Calculated properties

| Crystal | Space group | lab value | Theory | Computed electronic band gap [eV] |
|---|---|---|---|---|
| MnSbF8 | C2 | - | r²SCANh | 3.87 |
| BaPdHgPb2 | P4/nmm | - | r2SCAN | 0.00 |
| Ba2GdBiO6 | Fm-3m | - | r2SCAN | 2.59 |
| Cs(PF6)Ar2 | Fm-3m | - | r²SCAN0 | 11.15 |
| CaCd2P2 | P-3m1 | band gap = 1.58 eV (powder, photoluminescence) | HSE06 | 1.60 |
| NaLi2TaTe4 | P-42m | - | HSE06 | 2.42 |
| NaCuSe | P4/nmm | - | HSE06 | 1.24 |
| Cs2AgAuBr6 | I4/mmm | - | PBE | 0.75 |
| CsNb4Br11 | Pmma | - | r²SCAN+rVV10 | 0.47 |
| PdTeI | P42/mmc | - | r²SCAN+rVV10 | 0.00 |
| wurtz-stannite Li2CdSiS4 | - | band gap = 3.76 eV | HSE06 | 3.87 |
| Pb2Mg5Se7 | R-3m | - | HSE06 | 1.66 |
| LaRe4As12 | Im-3 | - | r2SCAN | 0.00 |
| Hf9C8 | P-3m1 | - | r2SCAN | 0.00 |
| Sr2PCl | I41/amd | - | HSE06 | 1.90 |
| ReO3 | P63/mmc | ReO3 (phase not stated): band gap = 0 eV (metallic, no gap) | PBE | 0.00 |
| Ca3InGeI5 | P3m1 | - | optB86b-vdW | 0.66 |
| RbFeAl2F9 | Cmmm | - | r2SCAN | 1.59 |
| ordered Ba0.5Sr0.5HgO2 | C2/m | - | HSE06 | 3.97 |
| KAlICl3 | Pna21 | - | DD-r²SCANH with spin-orbit coupling | 7.03 |
| PtSnS | P213 | - | PBE | 0.64 |
| CaZn2As2 | P-3m1 | - | GW (G0W0@r²SCAN) | 1.45 |
| quartz-type BPO4 | P3121 | - | DD-r²SCANH | 11.73 |
| Cs3TaO4 | I-42m | - | HSE06 | 4.80 |